{"compound": "GaCr2VN2", "space_group": "Cmcm, #63", "method": "DFT-r2SCAN", "atomic volume [Å^3/atom]": 10.8}
{"compound": "MnZr3N5", "space_group": "P21/c, #14", "method": "DFT-r2SCAN", "atomic volume [Å^3/atom]": 12.9}
{"compound": "KAlBi", "space_group": "Amm2, #38", "method": "DFT-r2SCAN", "atomic volume [Å^3/atom]": 35.7}
{"compound": "Li3PO4", "space_group": "P-43n", "method": "DFT-r2SCAN", "atomic volume [Å^3/atom]": 9.5, "experiment": "Li3PO4 (Pnma): volume 9.85 Å³/atom (diffraction)"}
{"compound": "Hf6AlP2", "space_group": "P-62c, #190", "method": "r²SCAN+rVV10", "atomic volume [Å^3/atom]": 18.4}
{"compound": "Ta3N4", "space_group": "Cmcm, #63", "method": "DFT-r2SCAN", "atomic volume [Å^3/atom]": 10.8}
{"compound": "NiAlSb", "space_group": "F-43m, #216", "method": "DFT-r2SCAN", "atomic volume [Å^3/atom]": 17.2}
{"compound": "NiCoMnMo4B7N7SeS7Br3Cl3", "space_group": "P3", "method": "r²SCAN+rVV10", "atomic volume [Å^3/atom]": 16.5}
{"compound": "NaNiRuO4", "space_group": "Pmc21, #26", "method": "r²SCAN+U", "atomic volume [Å^3/atom]": 10.4}
{"compound": "BaMnIn3", "space_group": "Pm-3m, #221", "method": "DFT-r2SCAN", "atomic volume [Å^3/atom]": 28.4}
{"compound": "Na7Li4Cu3SnTe9", "space_group": "C2221, #20", "method": "HSEsol", "atomic volume [Å^3/atom]": 25.4}
{"compound": "InAl(BO3)2", "space_group": "R-3, #148", "method": "DFT-r2SCAN", "atomic volume [Å^3/atom]": 9.1}
{"compound": "Na6Cd2O2(O2)3", "space_group": "R3m, #160", "method": "r²SCAN+rVV10", "atomic volume [Å^3/atom]": 12.6}
{"compound": "Mn4NH3", "space_group": "Pm-3m, #221", "method": "DFT-r2SCAN", "atomic volume [Å^3/atom]": 8.0}
{"compound": "NiAuSn2Bi4", "space_group": "P3, #143", "method": "r²SCAN+rVV10", "atomic volume [Å^3/atom]": 28.1}
{"compound": "La3RhS6", "space_group": "Pmc21, #26", "system": "treated as non-magnetic", "method": "r²SCAN+rVV10", "atomic volume [Å^3/atom]": 22.1}
{"compound": "VRh", "space_group": "Pm-3m, #221", "method": "DFT-r2SCAN", "atomic volume [Å^3/atom]": 13.9, "experiment": "VRh (P4/mmm): volume 13.58 Å³/atom (diffraction)"}
{"compound": "FeRhO2(SO4)", "space_group": "P-1", "method": "r²SCAN+U+rVV10", "atomic volume [Å^3/atom]": 10.7}
{"compound": "NbCuAu3As3", "space_group": "C2/m, #12", "method": "r²SCAN+rVV10", "atomic volume [Å^3/atom]": 17.6}
{"compound": "MoFeSi", "space_group": "Cmcm, #63", "method": "DFT-r2SCAN", "atomic volume [Å^3/atom]": 12.4}
{"compound": "Sr2BC5", "space_group": "C2, #5", "method": "r²SCAN+rVV10", "atomic volume [Å^3/atom]": 16.3}
{"compound": "Mg4(CN2)N2", "space_group": "Pnma", "method": "DFT-r2SCAN", "atomic volume [Å^3/atom]": 11.1}
{"compound": "Sb2B3N3TeBr", "space_group": "P321, #150", "method": "r²SCAN+rVV10", "atomic volume [Å^3/atom]": 20.5}
{"compound": "Re5Os4B", "space_group": "P63/mmc, #194", "method": "DFT-r2SCAN", "atomic volume [Å^3/atom]": 13.6}
{"compound": "CaYTi2O6", "space_group": "Pc", "method": "r²SCAN+U", "atomic volume [Å^3/atom]": 11.4}
{"compound": "Au2Ir2Te5", "space_group": "C2/m, #12", "method": "r²SCAN+rVV10", "atomic volume [Å^3/atom]": 23.9}
{"compound": "NiSc2O5", "space_group": "P-1, #2", "method": "DFT-HSE06", "atomic volume [Å^3/atom]": 11.3}
{"compound": "ZrRu2O6", "space_group": "P63/mcm, #193", "method": "DFT-r2SCAN", "atomic volume [Å^3/atom]": 11.4}
{"compound": "SrYAgTe3", "space_group": "Pnma, #62", "method": "r²SCAN+rVV10", "atomic volume [Å^3/atom]": 31.1}
{"compound": "β-TaON", "space_group": "P21/c", "method": "B3LYP", "atomic volume [Å^3/atom]": 10.9, "experiment": "volume 10.76 Å³/atom (diffraction)"}
{"compound": "Sc2CdGa", "space_group": "Fm-3m, #225", "method": "DFT-r2SCAN", "atomic volume [Å^3/atom]": 20.2}
{"compound": "BiCu3O4", "space_group": "P2/m, #10", "method": "r²SCAN+rVV10", "atomic volume [Å^3/atom]": 13.4}